DFT results

* Mg2La2Au2Si3Ge [C2]: PBEsol lowest zone-centre optic mode frequency (negative when imaginary) 65.02 cm-1
* LaIBr2 [Cmc2_1], +2% uniaxial strain along [100]: HSE06+D3(BJ) lowest zone-centre optic mode frequency (negative when imaginary) 51.58 cm-1
* LiAlO2 [I41/amd]: PBEsol lowest zone-centre optic mode frequency (negative when imaginary) 186.5 cm-1, direction-averaged lattice contribution to the thermal conductivity at room temperature 22.94 W/mK, lattice thermal conductivity perpendicular to the c axis at room temperature 24.44 W/mK, c-axis lattice thermal conductivity at room temperature 19.93 W/mK, average lattice thermal conductivity of the isotopically pure crystal at room temperature 23.09 W/mK [observed: LiAlO2 (P41212): thermal conductivity 13.5 W/(m K) (300 K, experimental value quoted from Ortiz et al.)]
* NiSn [P6_3/mmc], +1.5% uniaxial strain along [0001], other dimensions held: PBEsol lowest zone-centre optic mode frequency (negative when imaginary) 134.3 cm-1
* RhPdCuAl [F-43m], +3% biaxial strain in the (111) plane: r2SCAN lowest zone-centre optic mode frequency (negative when imaginary) 155.7 cm-1
* Zn2CdHgS3Se [Amm2]: r2SCAN lowest zone-centre optic mode frequency (negative when imaginary) 27.64 cm-1
* CsScS2 [P63/mmc], -1.5% uniaxial strain along [1-100]: PBEsol lowest zone-centre optic mode frequency (negative when imaginary) 50.07 cm-1
* MoIr [P4/mmm], on the lattice of VIr: PET-MAD-S 1.6 (machine-learned potential) lowest zone-centre optic mode frequency (negative when imaginary) 178.2 cm-1